Simulation summary

compound & symmetry & system & theory & remark & top zone-centre optical mode [cm-1] & observed \\
\hline
MgZn$_2$In$_2$Se$_6$ (magnesium zinc indium selenide) & P1 & +2% equibiaxial strain in (100), other strain components zero & r2SCAN & without LO-TO splitting & 300 & - \\
Sr$_4$GeS$_5$ & I4/mmm & - & PET-OMAD-S (machine-learned potential) & without LO-TO splitting & 304 & - \\
Ag$_2$ZnPbS$_4$ (silver zinc lead sulfide) & I$\bar{4}$2m & 3 GPa & HSE06 & without LO-TO splitting & 326 & - \\
ordered Ba$_{0.25}$Sr$_{0.75}$O & Pm$\bar{3}$m & under biaxial strain of +1% in the (001) plane & LDA+SOC & without LO-TO splitting & 311 & - \\
La$_4$Cr$_4$SeS & C2/m & - & r2SCAN & not the ground state; doubtful; without LO-TO splitting & 226 & - \\
AlW$_4$ intermetallic & I4/m & - & PET-MAD-S 1.6 (machine-learned potential) & without LO-TO splitting & 291 & - \\
FeB-type titanium monosilicide & - & under biaxial strain of -0.5% in the (001) plane & SevenNet-l3i5 (machine-learned potential) & without LO-TO splitting & 443 & - \\
PbTi2O5 & Pmmn & at 3 GPa & r2SCAN & without LO-TO splitting & 815 & - \\
hcp metallic silver & P6$_3$/mmc & under biaxial strain of -1% in the (11$\bar{2}$0) plane & PBEsol & without LO-TO splitting & 180 & - \\
Cu2Ag2Al & I4/mmm & - & PET-MAD-S 1.6 (machine-learned potential) & without LO-TO splitting & 288 & - \\
TeO2 & C2 & -3% biaxial strain in the (100) plane & r2SCAN & without LO-TO splitting & 799 & unstrained TeO2 (P43212): highest zone-centre phonon = 786 cm⁻¹ (single crystal, 85 K, Raman scattering) \\
Ni$_6$BSn$_2$ & Fm$\bar{3}$m & - & PBEsol & without LO-TO splitting & 647 & - \\
In$_2$AlP$_2$As & P3m1 & under biaxial strain of -3% in the (0001) plane & r2SCAN & without LO-TO splitting & 438 & - \\
CdPdAu$_6$ intermetallic & I4/mmm & 2 GPa & HSE06 & without LO-TO splitting & 158 & - \\
Ni$_3$PtAl$_4$ intermetallic & Pmmm & lattice parameters set to Ru$_3$PtAl$_4$ values & HSE06 & without LO-TO splitting & 312 & - \\
Cl$_3$F & Cmc2$_1$ & 2 GPa & HSE06+D3 & without LO-TO splitting & 671 & - \\
ordered ZnS$_{0.75}$Te$_{0.25}$ & P3m1 & - & Stillinger-Weber (force field) & without LO-TO splitting & 449 & - \\
MoPd$_3$ intermetallic & R$\bar{3}$m & sheared by +6.75% between the [1$\bar{1}$00] and [11$\bar{2}$0] axes & HSE06 & without LO-TO splitting & 243 & - \\
zinc blende Si$_{0.5}$Ge$_{0.5}$ & F$\bar{4}$3m & under biaxial strain of +2.4% in the (110) plane & r2SCAN & without LO-TO splitting & 407 & Si0.5Ge0.5 (diamond-type random alloy, Fd-3m): highest zone-centre phonon = 490 cm⁻¹ (film, 300 K, Raman scattering) \\
ordered AlAs$_{0.4}$Sb$_{0.6}$ & R3m & lattice parameters set to Ga$_5$As$_2$Sb$_3$ values & MACE-MPA-0 (machine-learned potential) & without LO-TO splitting & 321 & - \\
Mg$_2$La$_2$Pd intermetallic & I4/mmm & +3% equibiaxial strain in (001), other strain components zero & HSEsol & without LO-TO splitting & 203 & - \\
Ba2MgCrO6 & I4/mmm & on the lattice of Sr2MgCrO6 & PET-MAD-S 1.6 (machine-learned potential) & without LO-TO splitting & 783 & - \\
CdBe$_7$S$_5$Se$_3$ & P3m1 & - & PET-OMat-S+D3(BJ) (machine-learned potential) & without LO-TO splitting & 654 & - \\
anti-CdI2-type Ti2O & P-3m1 & - & LDA & without LO-TO splitting & 529 & - \\
Ga3BP4 & P-4m2 & - & PBEsol & without LO-TO splitting & 635 & - \\
zinc gallium oxide spinel & - & - & GFN1-xTB (tight binding) & without LO-TO splitting & 508 & highest zone-centre phonon = 714 cm⁻¹ (Raman) \\
Cu4AlGaS6 & Cm & +2.4% biaxial strain in the (001) plane, other dimensions held & PBEsol & without LO-TO splitting & 407 & - \\
Ti$_3$MoIr$_2$ intermetallic & Cmmm & - & PBEsol & without LO-TO splitting & 296 & - \\
Pt$_2$CuAl intermetallic & P4/mmm & - & HSE06 & without LO-TO splitting & 245 & - \\
Y2ZrP3 & I4/mmm & +1% biaxial strain in the (001) plane, other dimensions held & PET-OMat-S (machine-learned potential) & without LO-TO splitting & 323 & - \\
ordered Si$_{0.5}$Sn$_{0.5}$ & P6$_3$mc & under biaxial strain of -2% in the (0001) plane & r2SCAN & without LO-TO splitting & 363 & - \\
CdCN$_2$ (cadmium carbodiimide) & R$\bar{3}$m & - & PBEsol & without LO-TO splitting & 2042 & - \\